Simulation summary

compound; space group; system; theory; mean atomic volume [Å3/atom]; expt.
SnS; Imm2; -2.4% biaxial strain in the (010) plane; rev-vdW-DF2; 23.6; unstrained SnS (Pnma): volume = 24.19 Å³/atom (diffraction)
Ge3O8Pb5; Cm, #8; -; LDA; 16.4; -
InAl3Sb4; Pmm2; -; PET-MAD-S 1.6 (machine-learned potential); 29.4; -
BaGe2O6Sr; P4/mmm, #123; -; MACE-MPA-0 (machine-learned potential); 12.0; -